Calculated properties

Ba2CoTeO6 [P-3m1] was studied in DFT (r2SCAN), where its average volume per atom equals 13.9 Å³/atom.

Y2Fe12Co5(21-31) surface [R-3m] was studied in DFT (r2SCAN), where its surface energy σ equals 2.19 J m-2.

Within DFT (r2SCAN), FeSn3 [Cmce] is found to have a maximum on-site magnetic moment of 2.48 μ_B, a Js of 0.29 T, an absolute value of the spin polarization at EF of 7 % and a FM stabilisation energy against the most favourable competing order of 5 meV per magnetic atom.

SnSe(001) surface [I4mm] was studied in r2SCAN+rVV10 (remark: may be polar), where its surface energy σ equals 0.35 J m-2.

Within DFT (r2SCAN), B2 TiCo (without spin polarization) is found to have an average volume per atom of 12.8 Å³/atom.

Within r2SCAN+rVV10, CuHg2AlTe4 [I-4] (temperature: 300) is found to have a lattice thermal conductivity κL in the c direction at 300 K from the phonon BTE with the r2SCAN functional of 1.28 W/(m K).

ordered CaTe0.25Se0.75 [R3m] was studied in r2SCAN+rVV10, where its average volume per atom equals 36.8 Å³/atom.

2H delafossite CuAlO2 was studied in r2SCAN+U, where its average volume per atom equals 9.9 Å³/atom. In experiments on it, the volume is 9.99 Å³/atom (diffraction).

Within hybrid DFT (HSE06), Na3LiTh2S6 [C2/m] is found to have a computed min. direct gap of 3.78 eV, a density of 4.26 g/cm³ and an E_hull (compound itself excluded from the hull) of 16 meV per atom.

Li5PSe4Cl2 [Amm2] was studied in rev-vdW-DF2, where its average volume per atom equals 20.5 Å³/atom.

BaSc2O2 [I4/mmm] was studied in r2SCAN+rVV10, where its formation energy from the elements equals -2.46 eV atom⁻¹.

Within DFT (r2SCAN), HfZr2(11-22) surface [P6/mmm] is found to have a surface energy σ of 1.91 J m-2.

Li3YAs2 [P-3m1] was studied in DFT (r2SCAN), where its net spin moment equals 0.00 μB per atom.

Mg3NiO4 [Pm-3m] was studied in r2SCAN+U, where its Λ50 (r2SCAN+U phonon BTE, 300 K) equals 197.4 nm and its Γ_4ph/Γ_total of heat-carrying phonons at 300 K (r2SCAN+U, BTE) equals 5.8 %.

ordered Bi2Te2.5S0.5 [R-3m] was studied in optB86b-vdW, where its density equals 7.54 g/cm³ and its E_hull (compound itself excluded from the hull) equals 3 meV per atom.

Within DFT (r2SCAN), Ni4Zn3Si [Im-3m] is found to have a density of 8.39 g/cm³, an atomisation energy per atom of 3.77 eV atom⁻¹ and a DOS at EF of 0.544 per eV per atom.

LuCu4Be [R3m] was studied in DFT (r2SCAN), where its shear modulus equals 58 GPa and its modulus of elasticity equals 152 GPa.

Within DFT (r2SCAN), the (121) surface of Ca2Ni3Si5 [Ibam] (no spin) is found to have a work function of 3.00 eV.

ordered CaTe0.75Se0.25 [P-4m2] was studied in r2SCAN+rVV10, where its formation energy from the elements equals -1.73 eV atom⁻¹.

Within DFT (r2SCAN), A15 Mo3Pt is found to have a formation energy from the elements of -0.10 eV atom⁻¹.

LiSrSb [Pnma] was studied in AMSET without the carriers' screening of phonons (r2SCAN's bands fitted to HSE06's, with spin-orbit coupling), where its μp at 900 K from AMSET equals 18 cm²/(V s), its AMSET-calculated p-type power factor maximized over carrier concentration at 900 K equals 6.9 μW/(cm K²), its Seebeck coefficient calculated with AMSET at 900 K and a hole concentration of 10¹⁹ cm⁻³ equals 338 μV/K, its peak p-type ZT at 900 K with an assumed lattice thermal conductivity equals 0.44, its hole drift mobility along the second-best axis at T = 900 K from AMSET equals 16 cm²/(V s) and its polar optical phonon scattering rate of holes in the pure crystal at 900 K equals 240.0 per ps.

Within hybrid DFT (HSE06), Cu4ZrSe4 [I-42m] is found to have a computed min. direct gap of 2.55 eV, a computed band gap with SOC of 2.47 eV, a density of 5.70 g/cm³ and an E_hull (compound itself excluded from the hull) of 8 meV per atom.

chalcopyrite ZnSnP2(101) surface [I-42d] was studied in DFT (r2SCAN), where its surface energy σ equals 0.80 J m-2.

Within hybrid DFT (HSE06), CuGa3As2Se2 [P-4m2] is found to have a κph(300 K) along a from HSE06 Boltzmann transport calculations of 11.51 W/(m K), a phononic thermal conductivity κph parallel to the crystallographic b axis at 300 K from the BTE at the HSE06 level of 11.51 W/(m K), a lattice thermal conductivity along the c axis at 300 K (BTE, HSE06) of 6.08 W/(m K), a phonon mean free path at 50% cumulative lattice thermal conductivity at 300 K (BTE, HSE06) of 147.0 nm, a mean lattice contribution to the thermal conductivity at 300 K with all elements monoisotopic (Boltzmann equation, HSE06) of 9.83 W/(m K) and a relative weight of the four-phonon channel in the scattering of phonons that carry heat, from HSE06-based Boltzmann transport at 300 K of 12.4 %.

ZnSc2Se4 spinel was studied in DFT (r2SCAN), where its average volume per atom equals 23.8 Å³/atom.

AgCu2PS4 [Pmn21] was studied in DFT (r2SCAN), where its ε(0) equals 9.5.

Cu3Mg2AsO6 [R-3c] was studied in hybrid DFT (HSE06), where its computed min. direct gap equals 2.57 eV.

Within DFT (r2SCAN), Pd3Te8(10-10) surface [R-3] is found to have a work function of 4.77 eV.

pyrite FeS2 [Pa-3] was studied in r2SCAN+rVV10, where its formation energy from the elements equals -0.56 eV atom⁻¹. In experiments on it, the formation enthalpy is -178.2 kJ/mol.

Dy3Co2Ga9 [Immm] was studied in DFT (r2SCAN) (remark: 4f levels left out), where its computed band-gap energy equals 0.00 eV.

Within DFT (r2SCAN), Heusler Co2VSi is found to have an average volume per atom of 11.2 Å³/atom.

Zr3O3N2 [Cmcm] was studied in HSE06+D3, where its computed band-gap energy equals 4.53 eV.